Simulation summary

| compound | symmetry | system | theory | remark | result | measured |
|---|---|---|---|---|---|---|
| InGaAl2P4 | Amm2 | - | PBEsol | - | V/N 22 Å3/atom | - |
| MgV2F6 | C2/m | - | r²SCAN | not the ground state | computed bandgap energy 2.1 eV | - |
| SrHfO<sub>3</sub> | Cmcm, #63 | +3% biaxial strain in the (001) plane, other dimensions held | optB88-vdW | - | computed bandgap energy 3.0 eV | unstrained SrHfO3 (cubic perovskite, Pm-3m): band gap = 6.1 eV |
| LiInTe<sub>2</sub> | P-3m1, #164 | - | MACE-MPA-0 (machine-learned potential) | - | E<sub>f</sub> -0.5 eV/atom | - |
| RbAuSeSO<sub>8</sub> | P1, #1 | - | r²SCAN | - | static dielectric constant ε<sub>0</sub> 6 | - |
| VWTaO<sub>6</sub> | P4<sub>2</sub>nm, #102 | - | r²SCAN | not the ground state; doubtful | highest spin moment of any atom 1.972 Bohr magnetons | - |
| SrCa<sub>2</sub>Ni<sub>3</sub>Si<sub>6</sub> | C2/m, #12 | - | r²SCAN | - | E<sub>f</sub> -0.6 eV/atom | - |
| C54 TiGe2 | Fddd | -0.5% biaxial strain in the (001) plane | LDA | - | lowest optical phonon frequency at Γ (imaginary shown as negative) 95.37 cm⁻¹ | - |
| Sn<sub>2</sub>GePb<sub>5</sub> | Cmm2, #35 | +2% biaxial strain in the (001) plane | HSE06 | - | density of states within about 0.2 eV of the Fermi energy 0.152 states/eV per atom; E(ε) − E(0) 4.365 meV/atom; mean in-plane stress (negative in compression) 0.901 GPa | - |
| Al3PAs2 | Imm2 | - | PBEsol | - | E<sub>f</sub> -0.5 eV/atom | - |
| ordered Mo0.5W0.5TiSi2 | Pmm2 | - | r²SCAN | - | E<sub>f</sub> -0.3 eV/atom | - |
| Y<sub>2</sub>ZnAl<sub>3</sub> | P3m1, #156 | - | PBEsol | - | C<sub>33</sub> 110.9 GPa; C<sub>44</sub> 76.78 GPa; direction-averaged ω<sub>p</sub> 3.357 eV; basal-plane Drude plasma energy ħω_p 3.725 eV; unscreened plasma frequency along c 2.457 eV; direction-averaged resistivity scaling figure of merit (ρ<sub>0λ</sub>) 21.16 10⁻¹⁶ Ω m² | - |
| Ca<sub>2</sub>ZnCd<sub>3</sub>Ga<sub>2</sub>Al<sub>2</sub> | C2, #5 | - | r²SCAN | - | theoretical density 5.230 g/cm³; mean nearest-neighbor separation 2.721 Å; a 6.058 Å; b lattice parameter 11.64 Å; cell length c 6.093 Å; cell angle beta (conventional cell) 91.34 ° | - |
| Mg2HgPb | Fm-3m | - | BLYP | - | E<sub>f</sub> -0.1 eV/atom | - |
| CsKHfF6 | P312 | - | r2SCAN+D3(BJ) | - | V/N 22 Å3/atom | - |
| HfAuCuIn | F-43m | - | MS1 | - | V/N 17 Å3/atom | - |
| Ge | P21/m | - | TASK | - | computed minimum direct band gap 0.418 eV | - |
| SnGeSi<sub>4</sub> | P3m1, #156 | at 2 GPa | GW (G0W0@r2SCAN) | - | computed minimum direct band gap 1.071 eV | - |
| Zr<sub>2</sub>S<sub>3</sub>Te | P3m1, #156 | on the lattice of Pt2S3Te | HSE06+D3(BJ) | doubtful: it relaxed to a cell whose proportions differ from the given one's by over 8% | computed bandgap energy 0.0 eV | - |
| wurtzite ZnO | - | - | rigid-ion Morse (force field) | - | V/N 12 Å3/atom | volume = 11.90 Å³/atom (293 K, diffraction) |
| Ba<sub>5</sub>In | P4/mmm, #123 | +1.2% biaxial strain in the (100) plane | HSE06 | - | computed bandgap energy 0.0 eV | - |
| Li<sub>5</sub>BiF<sub>8</sub> | C2/m, #12 | - | SOGGA11 | - | computed bandgap energy 5.5 eV | - |
| Cs<sub>2</sub>NaAuO | P4/mmm, #123 | - | PBEsol | - | lowest optical phonon frequency at Γ (imaginary shown as negative) 13.87 cm⁻¹ | - |
| full-Heusler Co<sub>2</sub>MnSb | - | - | PET-OMat-S (machine-learned potential) | without LO-TO splitting | ω<sub>max</sub>(Γ) 225 cm⁻¹ | - |
| In<sub>2</sub>GaAlSb<sub>3</sub>As | P1, #1 | +2% biaxial strain in the (001) plane | PBEsol0 | - | computed minimum direct band gap 1.328 eV; E(ε) − E(0) 6.061 meV/atom; mean in-plane stress (negative in compression) 1.627 GPa | - |
| Ti2Ir3Al | P4/mmm | - | HSE06 | - | computed bandgap energy 0.0 eV | - |
| TiNbMo<sub>3</sub> | R3m, #160 | - | LAK | - | E<sub>f</sub> -0.1 eV/atom | - |
| cubic SrF<sub>2</sub> | - | started as fluorite | r²SCAN | - | longitudinal sound velocity v<sub>l</sub> (polycrystalline) 5.346 km/s; transverse acoustic velocity v<sub>T</sub> in polycrystalline form 2.871 km/s; θ<sub>D</sub>^el 377.0 K | longitudinal speed of sound = 5.228 km/s (260 K, Hill average of single-crystal elastic constants), transverse speed of sound = 2.852 km/s (260 K, Hill average of single-crystal elastic constants), Debye temperature = 380 K |
| NiAlSn | F-43m, #216 | - | PBEsol | - | C<sub>44</sub> 54.27 GPa; direction-averaged ω<sub>p</sub> 7.134 eV; direction-averaged resistivity scaling figure of merit (ρ<sub>0λ</sub>) 9.768 10⁻¹⁶ Ω m²; Voigt-Reuss-Hill Poisson ratio ν<sub>VRH</sub> 0.298; longitudinal sound velocity v<sub>l</sub> (polycrystalline) 5.317 km/s; transverse acoustic velocity v<sub>T</sub> in polycrystalline form 2.854 km/s | - |
| Mo<sub>2</sub>S<sub>2</sub>SeTe | Cm, #8 | +2% biaxial strain in the (100) plane, other dimensions held | r2SCAN+D3(BJ) | - | lowest optical phonon frequency at Γ (imaginary shown as negative) 105.9 cm⁻¹ | - |
| Ta<sub>3</sub>Nb<sub>2</sub> | R-3m, #166 | - | OFR2 | - | E<sub>f</sub> 0.0 eV/atom | - |
| AuPt | P-6m2, #187 | - | PBEsol | - | lowest optical phonon frequency at Γ (imaginary shown as negative) 113.8 cm⁻¹ | - |